First-principles data

Crystal; Space group; Case; Method; Remark; Result; lab value
Al3SnSr2; R-3m, No. 166; Na-for-Sr substitution, 1 out of 8; GGA-PBEsol; -; substitution energy 1.05 eV; -
(100)-oriented Mg2PRu2 surface; P4/mbm, No. 127; d_slab = 12.0 Å; r2SCAN meta-GGA; -; density of states within about 0.2 eV of the Fermi level 0.368 states/eV per atom; -
(100)-oriented Mo4TaTi surface; Cmmm, No. 65; d_slab = 4.4 Å; r2SCAN meta-GGA; -; theoretical band gap 0.00 eV; -
WMo2Se6; Cm; -; MACE-MPA-0+D3(BJ) (machine-learned potential); -; bulk modulus 59 GPa; -
rock-salt HfN; Fm-3m; -; HSE06 hybrid DFT; -; density of states within about 0.4 eV of the Fermi level 0.262 states/eV per atom; -
Ta2VO6; P42/mnm; -; HSE06 hybrid DFT; not the ground state; theoretical band gap 1.37 eV; -
N3PSi4; C2/m, No. 12; -; vdW-DF2; -; theoretical band gap 0.27 eV; -
SrRhZnIn; R3m; -; HSE06 hybrid DFT; -; density of states within about 0.4 eV of the Fermi level 0.446 states/eV per atom; -
MnNbRuTi; -; (110) surface slab, thickness ≈ 9 Å, Co substituted for the outermost Mn; GGA-PBEsol; doubtful; density of states within about 0.2 eV of the Fermi level 0.743 states/eV per atom; -
TiS3; Cmcm; sheet, 2 layers; rVV10; -; theoretical smallest direct gap 0.291 eV; bulk TiS3 (P21/m): optical gap = 1.0 eV (rounded literature value)
silver dichromate; C2/m, No. 12; -; mBEEF; -; "theoretical widest gap near the Fermi level 1.068 eV; theoretical gap between filled and empty levels 1.068 eV"; -
Cd3SSe3Zn; Amm2, No. 38; Sb-for-Zn substitution, 1 out of 4; GGA-PBEsol; -; "theoretical widest gap near the Fermi level 0.663 eV; theoretical gap between filled and empty levels 0.000 eV"; -